Compound; Space group; System; experimental value; Functional; Remark; Result
rhombohedral CdSnPBi; R3m; -; -; PW91; doubtful; density of states within about 0.2 eV of the Fermi energy 0.042 states/eV per atom
GeSiP2; P3m1; -; -; LDA; -; formation energy per atom 0.0 eV atom⁻¹
orthorhombic ordered Sn0.5Ge0.5Se; Pmc2_1; -; -; r²SCAN; -; calculated energy band gap 1.0 eV
cubic TiNF (titanium nitride fluoride); F-43m; -; -; PBE+U; -; calculated E_g^dir 2.580 eV
hcp aluminium; P6_3/mmc; -; Al (Fm-3m): volume = 16.60 Å³/atom (diffraction); LDA; -; volume 16 Å3/atom
rhombohedral AsSb3Se3Te3; R3m; -; -; GW (G0W0 from PBE); doubtful: the step to a band edge, which was taken from another method's bands, may not hold here; calculated energy band gap 0.2 eV
KLaTiO4; P4/nmm; -; volume = 14.20 Å³/atom (298 K, diffraction); r²SCAN; -; volume 14 Å3/atom
Zr2TiPdSi4; Pm; +4.5% uniaxial strain along [001], other dimensions held; -; AM05; -; density of states within about 0.2 eV of the Fermi energy 0.433 states/eV per atom
trigonal ordered ZnSe0.5Te0.5; P3m1; (11-20) in-plane biaxial strain of +0.75%; -; PET-OMat-S (machine-learned potential); -; "strain energy 0.816 meV per atom; mean in-plane stress σ_∥ (positive = tensile) 0.653 GPa"
hexagonal InTe (indium(II) telluride); P6_3/mmc; at 1.5 GPa; InTe (Fm-3m) at ambient pressure: volume = 29.22 Å³/atom (diffraction); PBE+D3(BJ); -; volume 34 Å3/atom
rhombohedral AlGaSc2O6; R3; +3% equibiaxial strain in (0001), other strain components zero; -; GGA-PBEsol; doubtful; electron band mass 2.15 m₀
cubic Ga2PdLi; Fm-3m; (001) in-plane biaxial strain of +2.4%; unstrained Ga2PdLi (Fm-3m): volume = 13.87 Å³/atom (diffraction); PET-MAD-S 1.6 (machine-learned potential); -; volume 14 Å3/atom
CoAu4; P-1; -; -; GGA-PBE; -; "density of states within about 0.4 eV of the Fermi energy 0.772 states/eV per atom; largest single-site spin moment (m_max) 1.836 Bohr magnetons"
monoclinic Al3Ga3As2Sb4; Cm; (100) in-plane biaxial strain of -1.6%; -; MS2; -; calculated E_g^dir 0.557 eV
CoNi2Si6; Immm; -1% biaxial strain in the (001) plane; -; MACE-MPA-0 (machine-learned potential); -; volume 13 Å3/atom
Cs2TiWI6; P-3m1; -; -; GGA-PBE; -; volume 39 Å3/atom
tetragonal SnCdO2; P4mm; at 2 GPa; -; r2SCAN+D3(BJ); -; "a-axis length 3.861 Å; lattice parameter c 4.258 Å; crystal density 6.882 g cm⁻³; average nearest-neighbour interatomic distance 2.175 Å; shortest Sn–neighbor distance in the first coordination shell 2.155 Å; distance from tin to the furthest atom in its first coordination sphere 2.155 Å"
orthorhombic MoWTaP3; Amm2; -; -; r2SCAN+rVV10+SOC; -; calculated energy band gap 0.0 eV
orthorhombic HfZr2N3; Immm; -; -; PET-OMat-S (machine-learned potential); without LO-TO splitting; highest optical phonon frequency at Γ 487 1/cm
hexagonal La2O3; P-3m1; at 9 GPa; La2O3 (P-3m1) at ambient pressure: electronic permittivity = 4 (from refractive index squared); GGA-PBEsol; -; "wavenumber of the lowest-lying optical phonon at the Brillouin zone centre (negative if imaginary) 116.2 1/cm; one-third of the trace of the high-frequency dielectric tensor 5.006"
ZnCr2Te4; Fd-3m; -; -; GGA-PBE; -; formation energy per atom -0.3 eV atom⁻¹
Mo4SSe7; P3m1; -1.6% biaxial strain in the (0001) plane; -; PBE+D3(BJ); -; "a-axis length 3.209 Å; lattice parameter c 25.46 Å; crystal density 7.085 g cm⁻³; average nearest-neighbour interatomic distance 2.497 Å; shortest Se–neighbor distance in the first coordination shell 2.515 Å; distance from selenium to the furthest atom in its first coordination sphere 2.523 Å"
Ir2Cu3Al3; P-6m2; at 8 GPa; -; GGA-PBE; -; volume change -4.593 %
orthorhombic Hf3GeO8; Amm2; -; -; PET-OMat-S (machine-learned potential); -; volume 11 Å3/atom